PrAu3In2 (P63/mmc), wavelength: 633, thickness: 10 / PBEsol / ⟨σ_abs⟩/V over the 400–700 nm band for a small sphere in H₂O 14.8 μm² per μm³ / ⟨σ_abs⟩/V over the 700–1350 nm band for a small sphere in H₂O 2.7 μm² per μm³ / average interband ε2 from 800 to 2500 nm 55.0
K2HfO3 (Pmc2_1, No. 26) / r²SCAN0 / static relative permittivity 6.9
aluminium arsenate (Cmmm, No. 65), temperature: 300 / r²SCAN / κL along c at 300 K (r2SCAN-BTE) 69.10 W m⁻¹ K⁻¹
MnTiN2 (I-42d, No. 122) / r²SCAN with the gap of HSE06, with independent particles / extinction coefficient κ of the film at a wavelength of 248 nm 1.54 / film refractive index at 248 nm 1.97
ScTi4N4 (I4/m) / r²SCAN / crystallographic density Dx 4.94 g cm⁻³ / decomposition energy ΔEd (compound minus competing phases) 38 meV/atom / cohesive energy 6.48 eV/atom / density of states at the Fermi level 0.32 per eV per atom
LiAlTiO4 (Pnma) / r²SCANh / formation energy per atom -3.15 eV/atom
lithium niobate-type magnesium metatitanate / r²SCAN / cell volume per atom 10.2 Å3/atom [expt.: MgTiO3 (R-3): volume = 10.25 Å³/atom (diffraction)]
ordered Cd0.5Zn0.5P2(001) (Pc, No. 7) / r²SCAN / surface formation energy 0.54 J/m^2
rutile tantalum dioxide (P4_2/mnm, No. 136) / r²SCAN+rVV10 / formation energy per atom -2.85 eV/atom
Sc8MgRu12Sn3(105) (I4/mmm, No. 139) / r²SCAN / surface formation energy 2.09 J/m^2
Ge3Se2S (Pnma) / r²SCAN+rVV10 with the gap of HSE06, with independent particles / extinction coefficient κ of the film at a wavelength of 365 nm 1.77 / film refractive index at 365 nm 3.94
CaTa2O4 (Pnnm, No. 58) / HSE06 / cell volume per atom 12.4 Å3/atom
TlBa6Ag3Te14(10-12) (P6_3/mcm, No. 193) / r²SCAN+rVV10 / surface formation energy 0.50 J/m^2
Mg3Be2N3F (P2_1/m, No. 11) / HSE06 / static relative permittivity 14.6
theta-tantalum mononitride / r²SCAN / transport spin polarisation Pt (negative for minority spin) 0.00 % / ħω_p (minimum over directions) 0.79 eV / max. eigenvalue of the ωp tensor 1.02 eV / ρλ figure of merit 242.7 10⁻¹⁶ Ω m² / ρλ figure of merit along the optimum axis 204.0 10⁻¹⁶ Ω m² / resistivity × electron MFP, worst axis 391.5 10⁻¹⁶ Ω m²
CuAl4O8H3 (R-3m, No. 166) / r²SCAN / cell volume per atom 8.2 Å3/atom
Lu2Si2O7 (P21/c) / r²SCAN / mean linear thermal expansion coefficient at 300 K within the full quasi-harmonic approximation (r2SCAN) 2.2 ppm/K / fraction of the positive contribution to thermal expansion canceled by modes with negative Grüneisen parameters at 300 K (r2SCAN) 32 % / relaxation strength for thermoelastic damping (TED) at 300 K from r2SCAN 0.84 parts per thousand [expt.: Lu2Si2O7 (C2/m): linear thermal expansion coefficient = 5.4 10⁻⁶/K (polycrystal, 295 to 1523 K, dilatometry up to 1250 °C)]
HgTi2O5 (P-1, No. 2) / r²SCANh (remark: without LO-TO splitting) / highest optical phonon frequency at Γ 878 cm-1
TiNbO4 (C2/m, No. 12) / r²SCAN+U / bulk modulus B 234 GPa
MnF2 (Pbcn), (001) surface / r²SCAN / surface formation energy 0.62 J/m^2
CuNb3O8 (P-1, No. 2) / PBEsol / magnetic moment 0.00 μB per atom
ZnBe2Se3 (Imm2, No. 44) / r²SCAN+rVV10 / bulk modulus B 76 GPa
AgMg2AlS4 (Cmmm, No. 65) / r²SCAN+rVV10 / bulk modulus B 88 GPa
dithallium telluride (R-3m, No. 166) / HSE06+D3 / formation energy per atom -0.21 eV/atom [expt.: Tl2Te (C2/c): formation enthalpy = -0.278 eV/atom (298 K)]